First-principles data

formula	space group	system	experiment	theory	result
strontium aluminum tantalum oxide Sr₄AlTaO₈	Cmmm	-	-	r²SCAN	cell volume per atom 14 Å³/atom
scandium zirconium nitride Sc₂ZrN₃	C2/m	-	-	r²SCAN	crystallographic density Dx 5.33 g/cm³; energy relative to competing phases 1 meV per atom; cohesive energy per atom 6.83 eV/atom; DOS(EF) 0.19 per eV per atom
lead gallium telluride PbGa₂Te₄	Cccm	(001) face	-	r2SCAN+rVV10	surface energy σ 0.3 J/m^2
cobalt rhodium iridium arsenide Co₂₃Rh₂₄IrAs₂₄	Pm	-	-	r²SCAN	crystallographic density Dx 10.29 g/cm³; energy relative to competing phases 125 meV per atom; cohesive energy per atom 4.62 eV/atom; DOS(EF) 0.52 per eV per atom
indium vanadate-V (010)	-	-	-	the study of adsorption in HSE06+D4 (starting from r2SCAN's structures)	ΔE_H* (HSE06+D4) -1.08 eV
ottemannite Sn2S3	Pnma	-	-	DD-RSH-CAM with spin-orbit coupling	calculated difference between the lowest direct and fundamental band gaps (E_dir − Eg) in DD-RSH-CAM 0.06 eV
Hg2SiO4	Pbcn	-	-	r2SCAN+D4	εs 7
K2Cu2SnTe4	Fmm2	-	-	r2SCAN+rVV10	cell volume per atom 29 Å³/atom
copper zirconium telluride Cu₂ZrTe₃	C2/m	-	-	GGA-PBEsol	bulk modulus 48 GPa
Co2NbTe2	Pnma	-	-	r2SCAN+rVV10	E_exf per unit area 23.47 meV/Å^2
In₂CdGeN₄	I4̄2m	-	-	r2SCAN+rVV10	modulus of rigidity 62 GPa; Young's modulus E 165 GPa
orthorhombic indium monosulfide	Pnnm	-	volume 23.29 Å³/atom (diffraction)	r2SCAN+rVV10	cell volume per atom 24 Å³/atom
KTaO3	Pm-3m	-	electronic permittivity 4.3 (single crystal, infrared reflectivity)	HSEsol	high-frequency dielectric constant ε∞ 4.56; frequency of the softest optical mode at the Brillouin-zone center 55 cm-1; max. Gamma-point phonon frequency (incl. LO/TO splitting) 827 cm-1
yttrium germanide YGe₂	Cmmm	(131) face	-	r²SCAN	surface energy σ 0.7 J/m^2
ordered PbTe₀.₅Se₀.₅	R3̄m	-	-	r²SCAN	total magnetic moment per atom 0.0 μB/atom
potassium cadmium tin oxide K₂CdSnO₄	P2/c	-	-	r2SCAN+rVV10	bulk modulus 100 GPa
RbSn3As3	Pnma	-	-	the study of doping limits (r2SCAN, against HSE06's band edges)	n-type Fermi-level pinning position below the conduction band edge -0.13 eV; lowest Fermi level attainable by p-type doping, referenced to the VBM -0.28 eV
strontium copper antimonide SrCu₂Sb₂	P4/nmm	-	-	r²SCAN	elongation of the Wulff shape 1.08; flatness of the minimum-surface-energy crystal shape 1; surface energy weighted by Wulff facet area fractions 0.59 J/m^2; formation energy E_f of 5 nm NPs -0.397 eV/atom; sphericity Ψ of the equilibrium particle shape 0.94; {001} Wulff area fraction 0.9 %
ordered Mg₀.₅Hg₀.₅Se	Pmn2₁	-	-	r2SCAN+rVV10	total magnetic moment per atom 0.0 μB/atom
TlBi2Se4	R-3m	-	-	r2SCAN+rVV10	modulus of rigidity 10 GPa; Young's modulus E 29 GPa
hafnium germanide Hf₅Ge₄	Pnma	-	-	OFR2	calculated energy gap 0.0 eV
rock-salt titanium nitride	Fm3̄m	dilute Ga solute	-	r²SCAN	enthalpy of solution of Ga substituting for Ti 1.47 eV; solution energy of Ga on the Ti site at saturation 1.75 eV; volume change per Ga atom substituting for Ti 0.4 Å^3; solute–vacancy binding energy of Ga substituting for Ti -0.01 eV
lead cadmium selenide Pb₃CdSe₄	R3̄m	-	-	r2SCAN+rVV10	cell volume per atom 27 Å³/atom
intermetallic Hf₂Mn₃Ni	R3̄m	-	-	r²SCAN	modulus of rigidity 92 GPa; Young's modulus E 218 GPa
calcium monophosphide	P6̄2m	-	-	HSE06 with spin-orbit coupling where it matters, at 300 K	HSE06 hole DOS mass 0.58 m_0
W2C	P-31m	dilute Cu solute	-	r²SCAN	enthalpy of dissolution per Cu atom 1.08 eV; solution energy of Cu referenced to its chemical potential at saturation 1.08 eV; Cu solute misfit volume ΔV -1.5 Å^3; ΔH_sol(saturation) − ΔH_sol(elemental reference) 0.00 eV
calcium nickel platinum fluoride Ca₈NiPt₇F₄₈	R3̄	-	-	r²SCAN	modulus of rigidity 14 GPa; Young's modulus E 35 GPa
ordered CdSiAs₀.₅P₁.₅ (301̄)	C2	-	-	the study of adsorption in HSE06 (starting from r2SCAN's structures)	E_ads of CO (HSE06) -0.33 eV
lithium hafnium sulfide LiHf₃S₆	P3̄1m	-	-	rev-vdW-DF2	crystallographic density Dx 5.94 g/cm³; energy relative to competing phases 0 meV per atom; DOS(EF) 0.29 per eV per atom
manganese germanide Mn₁₃Ge₂	C2/m	-	-	r²SCAN	bulk modulus 82 GPa
rubidium indium telluride RbInTe₂	I4/mcm	-	-	r²SCAN	crystallographic density Dx 5.06 g/cm³; energy relative to competing phases -65 meV per atom; cohesive energy per atom 2.83 eV/atom
Mn2FeTaO6	R3	-	-	r2SCAN+U	volume expansion upon Li insertion 6.7 %; mean lithium intercalation potential 1.71 V; E_hull of the Li-filled phase (that phase excluded from the hull) 62 meV per atom; incorporated Li content x (atoms/f.u.) 1; avg. E_bind per interstitial Li atom 1.71 eV